Calculated properties

## Ce5ZrN6 (C2/m)
DFT-HSE06 results
calculated band gap: 0.0 eV

## caesium dinitramide (Pca21)
DFT-HSE06 results
calculated band gap: 4.6 eV

## NaCdInF6 (P42nm)
DFT-HSE06 results
calculated band gap: 6.1 eV

## DySb (Fm-3m)
DFT-HSE06 results
remark: 4f levels left out
calculated band gap: 0.0 eV

## CaLa2FeO6 (C2/m)
DFT-HSE06 results
calculated band gap: 2.2 eV

## Sn6NbOF15 (Cc)
DFT-HSE06 results
calculated band gap: 4.0 eV

## Y5Co2Ge (I4/mcm)
DFT-r2SCAN results
calculated band gap: 0.0 eV

## SrNb2F11 (Ibam)
DFT-HSE06 results
calculated band gap: 0.0 eV

## CsSeS2 (C2/c)
DFT-HSE06 results
calculated band gap: 0.0 eV

## silver chromium thiophosphate (P2/c)
DFT-HSE06 results
calculated band gap: 2.2 eV
lab value: optical gap = 1.32 eV (300 K, absorption onset from transmission and reflection)

## Cs2AuO2 (I4/mmm)
DFT-HSE06 results
calculated band gap: 1.3 eV

## C12H20AuF6N4Sb (P-1)
DFT-HSE06 results
calculated band gap: 4.3 eV